Computed values

Task: estimate the PBE result for rock salt strontium selenide (No. 225) (at 4 GPa).
Answer: atomic volume 28.8 A^3/atom
In the lab, SrSe (Fm-3m) at ambient pressure shows a volume of 30.23 Å³/atom (diffraction).

Task: estimate the PBEsol result for K3AuO (Pm-3m) (at 1.5 GPa).
Answer: atomic volume 26.5 A^3/atom
Experiment gives K3AuO (Pm-3m) at ambient pressure a volume of 28.78 Å³/atom (diffraction).

Q: What does PBEsol give for Ba₂HfO₄ (No. 139)?
A: The atomic volume is 16.3 A^3/atom.

Task: estimate the LDA result for antifluorite Na2Se (Fm-3m) (+1% biaxial strain in the (110) plane).
Answer: atomic volume 25.0 A^3/atom
As measured, unstrained Na2Se (Fm-3m) has a volume of 26.31 Å³/atom (diffraction).

Task: estimate the PET-OMAD-S (machine-learned potential) result for B2 LuIr (Pm-3m).
Answer: atomic volume 18.3 A^3/atom
In experiments on it, the volume is 18.50 Å³/atom (diffraction).

Task: estimate the LDA result for L21 VFe₂Al.
Answer: atomic volume 10.9 A^3/atom

Q: What does PET-OMAD-S (machine-learned potential) give for ordered Cd₀.₅Zn₀.₅Te (No. 156)?
A: The atomic volume is 31.1 A^3/atom.

Task: estimate the SevenNet-l3i5 (machine-learned potential) result for rock salt titanium nitride (No. 225) (+1% uniaxial strain along [111]).
Answer: atomic volume 9.6 A^3/atom
Experiment gives unstrained TiN (Fm-3m) a volume of 9.49 Å³/atom (diffraction).

Q: What does r²SCAN give for hexagonal-diamond germanium (at 3 GPa)?
A: The atomic volume is 22.0 A^3/atom.
In experiments on Ge (Fd-3m) at ambient pressure, the volume is 22.63 Å³/atom (diffraction).

Task: estimate the PBE result for TiRhCoAl (P4mm).
Answer: atomic volume 13.4 A^3/atom

Task: estimate the PET-OMAD-S (machine-learned potential) result for hexagonal vanadium diboride (at 15 GPa).
Answer: atomic volume 7.3 A^3/atom
In the lab, VB2 (P6/mmm) at ambient pressure shows a volume of 7.93 Å³/atom (295 K, diffraction).

Task: estimate the r²SCAN result for CaZn₂P₂ (No. 164) (-2% uniaxial strain along [0001]).
Answer: atomic volume 18.8 A^3/atom
In experiments on unstrained CaZn2P2 (P-3m1), the volume is 19.31 Å³/atom (diffraction).

Q: What does SCAN give for B1 zinc oxide?
A: The atomic volume is 9.7 A^3/atom.
Measurements on ZnO (P63mc) find a volume of 11.90 Å³/atom (298 K, diffraction).

Task: estimate the LDA result for Sc₂AlN₃ (No. 139).
Answer: atomic volume 10.1 A^3/atom

Q: What does PBE give for ordered Mg₀.₅Cd₀.₅S (No. 156)?
A: The atomic volume is 24.5 A^3/atom.

Q: What does BLYP give for rutile iridium oxide (-1.2% biaxial strain in the (001) plane)?
A: The atomic volume is 11.2 A^3/atom.
Experiment gives unstrained IrO2 (P42/mnm) a volume of 10.68 Å³/atom (diffraction).